First-principles data

compound, space group, method, remark, volume per atom [Å³/atom], observed
Ti2Co3Al3, #160, PET-OMat-S (machine-learned potential), -, 14.3, -
LiMnVO4, #63, MACE-MPA-0 (machine-learned potential), not the ground state, 12.0, "volume = 11.45 Å³/atom (297 K, diffraction)"
ordered In0.2Ga0.8P, #8, PET-MAD-S 1.6 (machine-learned potential), -, 21.2, -
In2Si2O7 (indium disilicate), #12, SevenNet-0 (machine-learned potential), -, 12.4, "volume = 11.89 Å³/atom (300 K, diffraction)"
CsCl-type TiFe, -, EAM (force field), -, 14.1, volume = 13.18 Å³/atom (diffraction)
W3Ge2Si4, #12, PBEsol, -, 13.9, -
Ti5Ni2PdSi8, #6, PBE, -, 14.3, -
PdPt5ZnAl, #24, PET-OMat-S (machine-learned potential), -, 15.0, -
face-centered cubic ruthenium, -, PBE, -, 13.9, Ru (P63/mmc): volume = 13.57 Å³/atom (diffraction)
InAl3As4, Cm, PBEsol, -, 24.1, -
Co2NiFe, P4/mmm, PET-OMat-S (machine-learned potential), -, 11.0, -
CaCuP, #194, PET-MAD-S 1.6 (machine-learned potential), -, 18.3, -
LiCuCl2, #156, PBE, -, 20.4, -
InBP2, #160, PBEsol, -, 17.8, -
YSc3In2P3N3, #12, MACE-MPA-0 (machine-learned potential), -, 17.6, -
TiTa3NbC5, #44, PBE, -, 11.0, -
ordered Ba0.25Sr0.25Ca0.5TiO3, #139, PBE, -, 12.1, -
Ba3SiO5, I4/mcm, rigid-ion Morse (force field), -, 17.0, volume = 16.62 Å³/atom (diffraction)
ordered Al0.75Ga0.25Sb0.5As0.5, #35, r²SCAN, -, 26.0, -
Cs2PtH6, #225, PET-OMat-S (machine-learned potential), -, 20.5, -
PdAuSn8, C222, PET-MAD-S 1.6 (machine-learned potential), -, 24.9, -
Hf5GeN8, #166, PET-OMat-S+D3(BJ) (machine-learned potential), -, 12.7, -
face-centered cubic titanium, -, revPBE, -, 17.8, Ti (P63/mmc): volume = 17.64 Å³/atom (diffraction)
ordered Hf0.5Ti0.5O2, #5, PBEsol, -, 12.7, -